Calculated properties

CuBSSe (Cc) by HSE => calculated energy gap 2.4 eV
Mg-La-Ag compound Mg5LaAg4 (P4/mmm) by r²SCAN => volume 20 Å³/atom
Pt-Ni-Ga compound Pt2Ni5Ga2 (C2/m) by r²SCAN => shortest interatomic distance d_min 2.452 Å
Mg7Sc (I4/mmm), neutral Sc-on-Mg antisite (next to 10 Mg and 2 Sc), 72-atom cell by r²SCAN+rVV10 => DOS within ~0.4 eV of E_F 0.535 states/eV per atom
Sr2Zn3Al4Si (strontium zinc aluminum silicide) (P-4m2), neutral Zn(i), 30-atom simulation cell by r²SCAN+D3(BJ)-ATM => DOS within ~0.4 eV of E_F 0.282 states/eV per atom
Bi3InSe6 (bismuth indium selenide) (Cmc21), Sn(In), 1/4 substitution by HSE => calculated largest E_g near the Fermi energy 1.225 eV, calculated energy gap between occupied and unoccupied states 0.000 eV [measured: Bi1.5In0.5Se3 (alloy, R-3m): band gap 0.6 eV (film, optical)]
Sc2Ge (P4/nmm) by r²SCAN+rVV10 => formation energy -0.8 eV per atom
Zr3AlO (Cmcm) by DFT-LDA => DOS within ~0.4 eV of E_F 0.643 states/eV per atom